Computed values

At the GAM level, Pb₂Hg₃S₂Te₃ in Imm2 (6 GPa) shows a volume of 28 Å³ per atom.

According to PET-OMat-S (machine-learned potential), La₄SnSe₃ in I4/mmm (-1.5% [110] uniaxial strain) has a volume of 30 Å³ per atom.

At the DFT-PBEsol level, Ba₂Ga₃Al₄Ge in P-4m2 (biaxially strained by +4.5% in the (001) plane) shows a volume of 23 Å³ per atom.

At the DFT-r2SCAN level, Ca3Mg6Sb2PAs3 in P31m shows a volume of 25 Å³ per atom.

According to MACE-MPA-0 (machine-learned potential), Cu3AsS4 in P-43m has a volume of 19 Å³ per atom. When Cu3AsS4 (Pmn21) is measured, the volume is 18.27 Å³/atom (diffraction).

At the HSE06+D3 level, CdBi₂S₄ in R-3m (-0.75% [1-100] uniaxial strain) shows a volume of 24 Å³ per atom.

According to DFT-r2SCAN, SnGe4Se5 in Immm (+2% uniaxial strain along [001]) has a volume of 23 Å³ per atom.

At the PET-OMat-S (machine-learned potential) level, CoSb2-type IrN₂ (-0.5% [010] uniaxial strain) shows a volume of 9 Å³ per atom.

According to MACE-MPA-0+D3(BJ) (machine-learned potential), H6SeSBr2 in R3m (-0.5% biaxial strain in the (0001) plane) has a volume of 17 Å³ per atom.

According to DFT-r2SCAN, TaB in Cmcm has a volume of 11 Å³ per atom. Experiment gives it a volume of 11.21 Å³/atom (diffraction).

At the PET-MAD-S 1.6 (machine-learned potential) level, Mg2AuInS4 in I-42m (+3% biaxial strain in the (001) plane) shows a volume of 24 Å³ per atom.

According to SG4, Hf₃Ge₂ in P4/mbm (biaxially strained by -2.4% in the (001) plane) has a volume of 18 Å³ per atom.

According to DFT-HSE06, Be2CuGaTe4 in I-42m has a volume of 25 Å³ per atom.

At the vdW-DF2 level, BiAsTe in Pnma shows a volume of 37 Å³ per atom.

At the DFT-PBEsol level, Nb4Mo2Si3Ge in Cm shows a volume of 15 Å³ per atom.

According to DFT-r2SCAN, SnSi₅ in R32 has a volume of 22 Å³ per atom.